Calculated properties

alpha-silicon nitride, biaxial ε_∥ = +1%, (11-20) plane; DFT (LDA); direction-averaged hole mass m_h (harmonic mean) 1.460 m_0
2H-gallium antimonide; DFT-PBE; atomic volume 30.0 Å3/atom
Zr3Ta3Sn4 (Amm2, #38), cell parameters taken from Zr3Ta3Pb4; vdW-DF-cx; N(E) within ~0.2 eV of E_F 0.504 states/eV per atom
WReS4, two-dimensional (2D) nanosheet; DFT-r2SCAN; work function φ 4.26 eV
Li2Ag2Sn2Sb3As (Fmm2, #42); DFT-PBE; N(E) within ~0.2 eV of E_F 0.174 states/eV per atom
TiSiO4 (titanium orthosilicate) (P63mc, #186), +1% biaxial (0001) strain at constant perpendicular cell length; DFT-PBE; calculated lowest direct bandgap 3.795 eV
Ni4SiGe (P-6m2); MACE-MPA-0 (machine-learned potential); atomic volume 11.4 Å3/atom
W2MoSi6 (C222, #21), biaxial ε_∥ = -1%, (001) plane; DFT-PBEsol (remark: without LO-TO splitting); highest optical phonon frequency at Γ 427 1/cm
Y2TaNbO8 (P2, #3), -1.5% uniaxial strain parallel to [010]; SevenNet-0 (machine-learned potential); atomic volume 12.6 Å3/atom
Au3Sn (P-6m2, #187), under 10 GPa pressure; DFT-PBE; N(E) within ~0.2 eV of E_F 0.304 states/eV per atom; Fermi velocity averaged over the Fermi surface 11.45 10⁵ m/s
LaSb2As3 (P-6m2, #187); DFT-PBE (remark: doubtful); N(E) within ~0.2 eV of E_F 0.336 states/eV per atom
AlSb (aluminum antimonide) (P-6m2, #187); DFT (LDA); atomic volume 21.7 Å3/atom [experimental value: AlSb (F-43m): volume = 28.86 Å³/atom (diffraction)]
ordered GaSe0.75S0.25 (R3m, #160), biaxial ε_∥ = +0.8%, (0001) plane; PBE+D3(BJ); relative change in the (0001) interplanar spacing -0.506 %
Al4C2Sn (R3m, #160); PET-MAD-S 1.6 (machine-learned potential) (remark: without LO-TO splitting); highest optical phonon frequency at Γ 813 1/cm
Sn3GeO8 (P2); DFT-PBEsol (remark: doubtful); static dielectric constant 13.9
K2TaNbO6 (R3m, #160); DFT-PBE; calculated band gap 2.35 eV [experimental value: KTa0.5Nb0.5O3 (alloy): band gap = 3.6 eV]
ZnMnPO5 (C2/c, #15); PBE+U; atomic volume 11.8 Å3/atom
ordered Cd0.5Zn0.5S (Ima2, #46), biaxial ε_∥ = -1.5%, (100) plane; DFT-r2SCAN; lattice constant a 8.079 Å; length of lattice vector b 7.884 Å; unit cell dimension c 11.07 Å; theoretical density 4.560 g/cc; avg. NN distance r_NN 2.372 Å; smallest first-neighbour distance of sulfur 2.299 Å
Ta2O5 (tantalum(V) oxide) (Cm, #8); DFT-PBEsol; atomic volume 12.5 Å3/atom [experimental value: Ta2O5 (Pmmm): volume = 12.73 Å³/atom (diffraction)]
MgZn4O5 (I-4m2); DFT-PBE; direction-averaged hole mass m_h (harmonic mean) 0.600 m_0
CuAu-ordered Ga0.5In0.5P, biaxial ε_∥ = +2.4%, (001) plane; DFT-PBEsol; atomic volume 23.1 Å3/atom
NbPO5 (niobium oxide phosphate) (P4/nmm, #129), biaxial ε_∥ = -2%, (001) plane; DFT-PBE; lowest zone-center optical phonon frequency (negative if imaginary) -62.51 1/cm
ordered Mg0.75Zn0.25S (P3m1, #156); DFT (LDA); theoretical density 2.622 g/cc; avg. NN distance r_NN 2.374 Å; lattice constant a 3.904 Å; unit cell dimension c 12.78 Å; mean distance between the sulfur site and the 4 closest atoms 2.393 Å
ordered Cd0.5Zn0.5Te (P3m1, #156); r2SCAN+D3(BJ); elastic stiffness constant C33 91.30 GPa; elastic stiffness constant C44 15.09 GPa; Poisson's ratio ν_H in the Hill approximation 0.324; polycrystalline longitudinal sound velocity 3.481 km/s; polycrystalline shear wave velocity 1.774 km/s; Debye temperature from elastic wave velocities 188.4 K